When the (10-10) surface of OsB (space group P-6m2) is calculated with r2SCAN, the surface formation energy is 3.15 J/m^2.
We ran r2SCAN on C15 Ir$_2$Th and found that its enthalpy of formation is -0.86 eV atom⁻¹. Measurements on Ir2Th (Fd-3m) find a formation enthalpy of -234 kJ/mol (give or take 0.035, by high-temperature direct synthesis calorimetry).